Within PBEsol, a sheet of SnSSe (+1.6% biaxial strain in its plane) is found to have a mean distance to the nearest neighbour of 2.640 Å, a height between the outermost atoms of 3.019 Å, a shortest distance from S to its first shell of neighbours of 2.611 Å and a longest distance from S to its first shell of neighbours of 2.611 Å.
Within PBEsol, CuTa [R-3m, #166] (ε_biax = +1.5% in the (0001) plane) is found to have a volume of 15.4 Å³/atom.
Within PBE, Ga6AsN5 [P31m] (-0.8% biaxial strain in the (0001) plane) is found to have a volume of 13.2 Å³/atom.
lithium niobate (LiNbO3) [P4mm, #99] was studied in PBEsol, where its theoretical smallest direct gap equals 2.619 eV. As measured, LiNbO3 (R3c) has a smallest direct gap of 4.12 eV (optical absorption).